* LiCdI3 (P3m1): vdW-DF3-opt2 layer exfoliation energy 17.2 meV/Å^2
* Sc2RhSi2 (P4/mbm, #127): r2SCAN, harmonic lowest optical phonon frequency ω_opt(Γ) in r2SCAN (< 0 if imaginary) 85 cm^-1, ω_max(Γ) (r2SCAN, no LO-TO splitting) 432 cm^-1, lowest cell-doubling phonon frequency (r2SCAN, negative if imaginary) 85 cm^-1, wavenumber of the largest imaginary mode at the r²SCAN level (written as negative, 0 if absent) 0 cm^-1, maximum phonon energy ħω_max (r²SCAN) 442 cm^-1, phonon DOS centroid (r2SCAN) 239 cm^-1
* Fe9Co4Si3 (P-43m, #215): r²SCAN calculated density 7.81 g cm⁻³, energy above the lowest-energy combination of other phases 32 meV per atom, cohesive energy per atom 4.93 eV/atom, D(EF) 0.54 per eV per atom
* Ba2OTe (C2/c, #15): HSE enthalpy of formation -2.28 eV/atom
* terbium oxide telluride (Tb2O2Te) (I4/mmm, #139): GGA-PBE calculated density 8.06 g cm⁻³, energy above the lowest-energy combination of other phases -114 meV per atom
* BaZrN2 (P4/nmm, #129): r²SCAN calculated density 5.83 g cm⁻³, energy above the lowest-energy combination of other phases -136 meV per atom
* ordered Ba0.5Sr0.5Te2 (I422, #97), temperature: 300: Boltzmann equation in PET-MAD (on a structure that the potential relaxed and DFT didn't) mean free path above which phonons carry half of the heat at room temperature (Boltzmann transport, machine-learned potential) 15.2 nm
* Li5Fe3F12 (P1): r2SCAN+U calculated bandgap 0.21 eV
* KAg3O2 (R-3m, #166): r²SCAN calculated density 5.30 g cm⁻³, energy above the lowest-energy combination of other phases 67 meV per atom, cohesive energy per atom 2.98 eV/atom
* Th2(CN2)N2 (P-3m1): r²SCAN magnetic moment per atom 0.00 μ_B/atom
* Bi2HgO2S2 (C2/m, #12): r2SCAN+D4 magnetic moment per atom 0.00 μ_B/atom
* Cs2KRhF6 (Fm-3m, #225): r²SCAN calculated density 4.66 g cm⁻³, energy above the lowest-energy combination of other phases -62 meV per atom, cohesive energy per atom 3.96 eV/atom; vs observed: density = 4.59 g/cm³ (elpasolite, powder)
* Sc2PtSn2 (Immm, #71): r²SCAN (remark: the magnetic order is undecided) magnetic moment per atom 0.08 μ_B/atom
* CsMgFeSe3 (Cmcm, #63): r2SCAN+rVV10 calculated lowest direct bandgap 1.39 eV
* KCuMnF6 (C2/c, #15): r2SCAN+U calculated density 3.31 g cm⁻³
* Mn6CoB6 (Cmmm, #65): r²SCAN atomic volume 8.7 Å³/atom
* Ag2BeSiO4 (I-4), ion: Ag, by: vacancy: the learned potential PET-MAD (on structures that it relaxed and DFT didn't) silver vacancy migration energy Em (machine-learning interatomic potential) 0.35 eV, Ag vacancy migration barrier for 3D diffusion (machine-learning potential) 0.35 eV
* CoMnPN3 (Cc, #9): a study of an altermagnet's splitting in HSE06 (with r2SCAN+rVV10's k-mesh correction) (remark: from a coarse k-mesh) average altermagnetic splitting ⟨ΔE⟩ from HSE06 0.095 eV
* NaLu2HF6 (P3, #143): HSE atomic volume 12.1 Å³/atom
* V3Tc2F15 (R32): r2SCAN+U magnetic moment per atom 0.10 μ_B/atom
* RaSrI4 (P21): HSEsol calculated lowest direct bandgap 4.68 eV, calculated density 5.06 g cm⁻³
* Pt4Se3Cl2 (C2/c, #15): r2SCAN+rVV10, under hydrostatic pressure B (hydrostatic compression) 47 GPa
* GdNi4Si (Cmmm): r²SCAN (remark: the magnetic order is undecided) maximum local magnetic moment 7.02 μ_B, magnetization 1.03 T, spin polarization ratio at the Fermi energy (absolute value) 4 %, E(lowest non-FM order) − E(FM) 1 meV per magnetic atom; vs observed: saturation moment per atom = 1.2 μB (powder, 5 K, magnetisation in 50 kOe)
* disilicon dinitride oxide (Si2ON2) (Cmc21, #36): r²SCAN modulus of rigidity (G) 102 GPa, tensile modulus 244 GPa; vs observed: shear modulus = 92 GPa (ceramic, hot-pressed), Young's modulus = 230 GPa (ceramic, extrapolated to zero porosity, MgO additive, ultrasonic phase comparison)
* CaIn2P2 (R-3m, #166): GGA-PBE calculated lowest direct bandgap 0.39 eV
* Hg2B2O5 (C2/c, #15): r2SCAN+rVV10 atomic volume 14.1 Å³/atom
* Ba2TaMoO6 (Fm-3m, #225), pair: Mo Ta: PET-OMATPES, in a cluster expansion on structures that the potential relaxed and DFT didn't order–disorder temperature TOD from a cluster expansion (CE) of ML-potential energies 2380 K, T for full site disorder (MLIP-based CE) 2490 K, cluster-expansion antisite content at 1000 K based on a machine-learning force field 0.1 %, energy of ordering from the cluster expansion of a machine-learned force field 28 meV per atom
* ZnBe2O3 (Imm2): r2SCANh atomic volume 8.2 Å³/atom
* NaCl-type strontium mononitride: r²SCAN calculated density 4.40 g cm⁻³, energy above the lowest-energy combination of other phases 444 meV per atom, cohesive energy per atom 3.53 eV/atom, D(EF) 1.22 per eV per atom
* W2SeS3 (P-6m2): r2SCAN+D4 calculated density 7.98 g cm⁻³, energy above the lowest-energy combination of other phases 10 meV per atom
* Cs2AgAuCl6 (I4/mcm, #140): r2SCAN+rVV10 magnetic moment per atom 0.00 μ_B/atom
* FeSc2O4(OH) (P3m1, #156): r2SCAN+rVV10 maximum local magnetic moment 3.63 μ_B, magnetization 0.00 T, E(lowest non-FM order) − E(FM) -315 meV per magnetic atom